C22H12S4 (P-1): theory against experiment

Volume. Calculations give 10.7 Å³/atom with r2SCAN+rVV10, 10.77 Å³/atom with PET-OMat-S+D3(BJ) (machine-learned potential), 10.75 Å³/atom with r2SCAN+D3(BJ), 11.22 Å³/atom with HSE06+D3 and 11.49 Å³/atom with vdW-DF2. Measurements give 10.92 Å³/atom (93 K, diffraction).